Simulation summary

MgHg2Te3 [P3m1]
functional: HSE06
calculated smallest direct gap: 0.586 eV
hole mass (harmonic mean over directions): 0.121 m_e

8H-carborundum [P6_3mc], at 5 GPa
functional: PBEsol
volume: 10 Å³ per atom
lab value: SiC (8-layer polytype, P63mc) at ambient pressure: volume 10.34 Å³/atom (diffraction)